Calculated properties

| formula | space group | case | method | remark | result | observed |
|---|---|---|---|---|---|---|
| Hf3Zr2N5 | C2/m | - | PET-MAD-S 1.6 (machine-learned potential) | - | Hill shear modulus 132.7 GPa; VRH-averaged elastic modulus E 331.0 GPa; Poisson's ratio (Hill) 0.248; aggregate compressional wave velocity V_P 5.984 km/s; polycrystalline transverse sound velocity 3.466 km/s; Debye temperature derived from elastic moduli 502.4 K | - |
| MoC | P6_3mc | - | PBEsol | - | calculated density 7.659 g cm⁻³; nearest-neighbor distance averaged over all atoms 2.041 Å; lattice parameter along the a axis 3.529 Å; c 8.681 Å; mean Mo-site bond distance (CN = 4) 2.058 Å | MoC (hexagonal): density 9.15 g/cm³ |
| VW2MoS8 | P3m1 | - | PBE+D3(BJ) | - | calculated density 6.226 g cm⁻³; nearest-neighbor distance averaged over all atoms 2.390 Å; lattice parameter along the a axis 3.150 Å; c 23.93 Å; mean V-site bond distance (CN = 6) 2.348 Å | - |
| SnSiO4 | P2 | -1.5% uniaxial strain along [100] | PBEsol | - | lattice parameter along the a axis 5.653 Å; b lattice parameter 5.321 Å; c 8.434 Å; calculated density 4.182 g cm⁻³; nearest-neighbor distance averaged over all atoms 1.718 Å; minimum first-shell distance around Si 1.625 Å | - |
| Pt2PdNiSi4 | Pm | -1.5% biaxial strain in the (010) plane | LDA | - | calculated bandgap 0.00 eV | - |
| β-Ga2Se3 | Cc | -2.25% biaxial strain in the (001) plane | PBEsol | - | volume 23.5 A^3/atom | unstrained Ga2Se3 (Cc): volume 24.56 Å³/atom (diffraction) |
| CaAu5 | F-43m | under biaxial strain of -2% in the (111) plane | r²SCAN | - | DOS near E_F (about ±0.2 eV) 0.314 states/eV per atom | - |
| CuTaO3 | R-3c | - | PW91 | - | E_f -2.18 eV per atom | - |
| Gd2Au2GaP | P-6m2 | - | vdW-DF-cx+U | - | net magnetization 2.41 μ_B/atom | - |
| NaMoO3 | R-3c | under biaxial strain of -0.5% in the (0001) plane | LDA | - | DOS near E_F (about ±0.2 eV) 0.215 states/eV per atom; E(ε) − E(0) 0.474 meV per atom; avg. in-plane stress (+ = tension) -1.375 GPa | - |
| VCoNiSi3 | R3m | under uniaxial strain of +1.2% in the [0001] direction | LDA | - | DOS near E_F (about ±0.4 eV) 0.560 states/eV per atom | - |
| YLaSb2Te2 | P4mm | - | MACE-MPA-0 (machine-learned potential) | without LO-TO splitting | highest optical phonon frequency at Γ 131 1/cm | - |
| SnSi7C8 | P3m1 | - | RPBE | - | calculated bandgap 0.94 eV | - |
| HfSn3S8 | - | 2D slab | r²SCAN | - | VBM depth below vacuum 6.96 eV | - |
| Li7Mn4RhO12 | C2 | - | HSE06 | - | calculated bandgap 2.08 eV | - |
| MnCoPtNi | Imma | - | PBEsol | - | lattice parameter along the a axis 5.215 Å; b lattice parameter 7.262 Å; calculated density 12.57 g cm⁻³; d_max from Pt to its first coordination shell 2.608 Å | - |